DFT results

crystal & symmetry & case & functional & remark & result & expt. \\
\hline
ZnCdS$_{2}$ & P$\bar{4}$m2, No. 115 & at 3 GPa & HSEsol & - & calculated electronic band gap 2.59 eV & - \\
TaTi$_{2}$ZrSi$_{8}$ & Pmm2, No. 25 & - & WC & - & density of states within about 0.4 eV of the Fermi energy 0.369 states/eV per atom & - \\
cuprous aluminum tetrachloride & P$\bar{4}$2c, No. 112 & uniaxial strain ε = -0.5% along [001] & GGA-PBEsol & - & lowest zone-center optical phonon frequency (negative if imaginary) 53.71 1/cm; direction-averaged optical dielectric constant 3.168; directionally averaged long-wavelength refractive index 1.780; double refraction (n$_{e}$ − n$_{o}$) 0.043 & - \\
Al$_{3}$PAs$_{2}$ & P3m1, No. 156 & uniaxial strain ε = -3% along [11$\bar{2}$0] & GGA-PBE & - & average volume per atom 22.3 Å³/atom & - \\
BaTiAg2Sb4 & P4mm & - & LDA & - & average volume per atom 24.2 Å³/atom & - \\
ZrBaTe$_{3}$ & Pnma, No. 62 & - & GGA-PBEsol & without LO-TO splitting & maximum zone-center phonon frequency (no LO-TO splitting) 204 1/cm & - \\
Si$_{2}$GeSn & P3m1, No. 156 & - & SevenNet-0 (machine-learned potential) & - & average volume per atom 24.5 Å³/atom & - \\
lithiophilite (lithium manganese phosphate) & - & uniaxial strain ε = +1.5% along [001] & GGA-PBEsol & not the ground state & lattice parameter along the a axis 10.34 Å; length of lattice vector b 6.063 Å; c-axis lattice parameter 4.790 Å; volumetric mass density 3.469 g/cm^3; average nearest-neighbour interatomic distance 1.711 Å; shortest O nearest-neighbour distance 1.536 Å & LiMnPO4 (Pnma): a = 10.419, b = 6.088, c = 4.73 Å (150 K, four-circle X-ray diffraction, on the paper's own axes); unstrained LiMnPO4 (lithiophilite, Pnma): density 3.34 g/cm³ (printed as specific gravity) \\